Q: What does DFT (r2SCAN) give for La2Rh2Ga (space group Immm)?
A: The electrons per atom (filled shells, Ga 4s) is 1.2, the band centre from the Fermi level (filled shells, Ga 4s) is -6.74 eV, the electrons per atom (filled shells, Ga 4p) is 2.0 and the band centre from the Fermi level (filled shells, Ga 4p) is -2.46 eV.

Task: estimate the DFT (r2SCAN) result for AuSnF (space group C2).
Answer: field gradient Vzz (F) 7.42 ×10²¹ V/m² and field gradient's asymmetry (F) 0.79

Q: What does r²SCAN+rVV10 give for Fr5Am2S4ICl8 (space group Immm)?
A: The volume is 35.1 Å³ per atom.

Q: What does r²SCAN shifted to the HSE06 gap give for Ce3CrN6 (space group Cmc21)?
A: The refractive index at long wavelengths is 3.09, the electronic permittivity is 9.56, the refractive index at 589 nm is 3.65, the birefringence at long wavelengths is 0.128, the birefringence at 589 nm is 0.172 and the onset of direct absorption at 1 per μm is 2.42 eV.

Task: estimate the DFT (r2SCAN) result for CrB-type manganese monoboride.
Answer: net moment 1.04 μB per atom
In experiments on MnB (Cmcm), the saturation moment per atom is 0.77 μB (10 K, vibrating-sample magnetometry).

Task: estimate the DFT (r2SCAN) result for Mg4Ga2Al (space group P-1).
Answer: field gradient Vzz (Al) 1.47 ×10²¹ V/m², field gradient's asymmetry (Al) 0.30, quadrupole coupling size (Al) 5.21 MHz and highest NQR line (Al) 1.54 MHz

Q: What does DFT (r2SCAN) give for Cs2RbKV2O7 (space group C2/m)?
A: The energy above hull is 0.0 meV/atom, the cohesive energy is 4.96 eV/atom and the density is 3.88 g/cm³.

Task: estimate the DFT (r2SCAN) result for Ba2(TeO2)(TeO3) (space group Pm).
Answer: distance to the next valence band 2.63 eV

Q: What does DFT (r2SCAN) give for Ni2CoGa (space group C2/m)?
A: The plasma frequency is 5.02 eV, the rms Fermi velocity is 4.21 ×10⁵ m/s, the resistivity times mean free path is 10.8 ×10⁻¹⁶ Ω m², the lowest plasma frequency is 4.59 eV, the highest plasma frequency is 5.75 eV and the resistivity times mean free path along best axis is 8.92 ×10⁻¹⁶ Ω m².

Q: What does hybrid DFT (HSE06) give for RbK2(CO3)2 (space group R-3m)?
A: The calculated gap of one spin is 6.02 eV.

Task: estimate the DFT (r2SCAN) result for BaGaPO (space group P3m1).
Answer: quadrupole coupling size (Ga) 16.0 MHz, highest NQR line (Ga) 8.00 MHz, field gradient Vzz (P) -7.22 ×10²¹ V/m², field gradient's asymmetry (P) 0.00, field gradient Vzz (O) 7.12 ×10²¹ V/m² and field gradient's asymmetry (O) 0.00

Q: What does DFT (r2SCAN) give for Ti3Ga7 (space group C2/m)?
A: The elastic constant (C44) is 81.4 GPa, the elastic constant (C55) is 69.0 GPa, the elastic constant (C66) is 65.0 GPa, the elastic constant (C15) is 6.5 GPa, the elastic constant (C25) is 1.0 GPa and the elastic constant (C35) is -9.6 GPa.